r2SCAN+rVV10 run on ZrIBr (space group P21/m) finished: total magnetic moment per atom = 0.00 μ_B/atom
r2SCAN run on Zr2TcAl3 (space group P6_3/mmc, #194) finished: total magnetic moment per atom = 0.00 μ_B/atom
r2SCAN run on W3Mo3C4 (space group P-6m2) finished: total magnetic moment per atom = 0.00 μ_B/atom
r2SCAN+rVV10 run on Zr3Pt4Sb4 (space group I-42m, #121) finished: total magnetic moment per atom = 0.00 μ_B/atom
r2SCAN run on Al5C3N (space group R-3m, #166) finished: total magnetic moment per atom = 0.00 μ_B/atom
PBE run on B1 HoSe (remark: 4f moments left out) finished: total magnetic moment per atom = 0.00 μ_B/atom
r2SCAN run on LiBiF6 (space group R-3, #148) finished: total magnetic moment per atom = 0.00 μ_B/atom
HSEsol run on CsInSn2Te6 (space group P-31m, #162) finished: total magnetic moment per atom = 0.00 μ_B/atom
r2SCAN run on Zr5Pb3Sn (space group P6_3/mcm, #193) finished: total magnetic moment per atom = 0.00 μ_B/atom
PBE run on VO2(M1) (space group P2_1/c, #14) finished: total magnetic moment per atom = 0.33 μ_B/atom
r2SCAN run on BeNi2F6 (space group P4_2/mnm, #136) finished: total magnetic moment per atom = 0.00 μ_B/atom
r2SCAN run on Nb2V3Ir (space group P63/mmc) finished: total magnetic moment per atom = 0.00 μ_B/atom
r2SCAN+rVV10 run on Hg3Al2Te6 (space group C2, #5) finished: total magnetic moment per atom = 0.00 μ_B/atom
r2SCAN run on Mn3Ni2Si (space group Fd-3m, #227) (remark: the magnetic order is undecided) finished: total magnetic moment per atom = 0.70 μ_B/atom
LDA run on Th7Ru3 (space group P6_3mc, #186) finished: total magnetic moment per atom = 0.00 μ_B/atom
HSE06 run on NaBi(CO3)2 (space group R32, #155) finished: total magnetic moment per atom = 0.00 μ_B/atom
r2SCAN run on RuIO6 (space group R-3, #148) finished: total magnetic moment per atom = 0.00 μ_B/atom
HSE06 run on Ba4XeF14 (space group I4/m, #87) finished: total magnetic moment per atom = 0.00 μ_B/atom
r2SCAN run on Nb4Co5Sb5 (space group I-4, #82) finished: total magnetic moment per atom = 0.00 μ_B/atom
r2SCAN run on Ba2NiC2 (space group P-3m1, #164) finished: total magnetic moment per atom = 0.24 μ_B/atom
r2SCAN+D4 run on (PCl3)(P4O10) (space group R3, #146) finished: total magnetic moment per atom = 0.00 μ_B/atom
r2SCAN run on Rb2Co3O2(SO4)2 (space group C2/m, #12) finished: total magnetic moment per atom = 0.18 μ_B/atom
r2SCAN+D4 run on H5IO3 (space group C2) finished: total magnetic moment per atom = 0.00 μ_B/atom
r2SCAN run on Cs2InPb4 (space group I422, #97) finished: total magnetic moment per atom = 0.00 μ_B/atom
r2SCAN+U run on Li2CoCl4 (space group Cmmm, #65) finished: total magnetic moment per atom = 0.00 μ_B/atom; vs expt.: saturation moment per atom 0.34 μB (powder, in a saturating field, 2.5 K, SQUID magnetisation at 70 kOe)
r2SCAN run on Al3(BO3)2F3 (space group R32) finished: total magnetic moment per atom = 0.00 μ_B/atom
r2SCAN run on LaRhIrSnGe (space group P4/nmm, #129) finished: total magnetic moment per atom = 0.00 μ_B/atom
r2SCAN+U run on Ba5V5O14 (space group P-3m1) (remark: the magnetic order is undecided) finished: total magnetic moment per atom = 0.29 μ_B/atom
r2SCAN run on TlCu2GaSe4 (space group I-42m, #121) finished: total magnetic moment per atom = 0.00 μ_B/atom
r2SCAN run on LiLaSnP2 (space group I-4m2, #119) finished: total magnetic moment per atom = 0.00 μ_B/atom
r2SCAN+rVV10 run on Tl2PtI6 (space group P2_1/c, #14) finished: total magnetic moment per atom = 0.00 μ_B/atom
r2SCAN run on NbV2Si (space group Ama2, #40) finished: total magnetic moment per atom = 0.23 μ_B/atom